{"formula": "CuAlSe2", "sg": "P-42c", "xc": "DD-r2SCANH with spin-orbit coupling", "theoretical band gap [eV]": 2.27, "experiment": "CuAlSe2 (phase not stated): band gap 2.65 eV (110 K, direct, A transition, phase-shift-difference spectroscopy)"}
{"formula": "Te6BrCl2", "sg": "No. 8", "xc": "r2SCAN+rVV10", "formation energy [eV/atom]": -0.28}
{"formula": "Mn5O6", "sg": "No. 12", "xc": "r²SCAN", "magnetic moment [μB/atom]": 0.45}
{"formula": "CuMo3Se4", "sg": "No. 2", "xc": "r2SCAN+rVV10", "volume [Å³/atom]": 19.2}
{"formula": "AgAuF4", "sg": "No. 140", "xc": "PBE", "density [g/cm³]": 6.62, "energy above competing phases [meV/atom]": -61, "cohesive energy [eV/atom]": 2.82}
{"formula": "half-Heusler ZrPdGe", "sg": "F-43m", "xc": "r²SCAN", "magnetic moment [μB/atom]": 0.00}
{"formula": "Ra2CoPdO4", "sg": "No. 139", "xc": "r2SCAN+U", "formation energy [eV/atom]": -1.82}
{"formula": "KSiF5", "sg": "P63/mmc", "xc": "PBE", "density [g/cm³]": 1.31, "energy above competing phases [meV/atom]": 25, "cohesive energy [eV/atom]": 4.73}
{"formula": "RuO(SO4)", "sg": "C2/c", "xc": "r²SCAN", "magnetic moment [μB/atom]": 0.00}
{"formula": "cubic Na3PSe4", "sg": "No. 217", "xc": "r2SCAN+rVV10", "shear modulus [GPa]": 7.7, "Young's modulus [GPa]": 21.1}
{"formula": "Zr6OsPd2", "sg": "No. 189", "xc": "PBEsol", "volume [Å³/atom]": 19.6}
{"formula": "beta-NaFeO2", "xc": "PBE", "magnetic moment [μB/atom]": 0.00, "experiment": "NaFeO2 (R-3m): saturation moment per atom 1.25 μB (in a saturating field, pulsed-field magnetization to 25 T)"}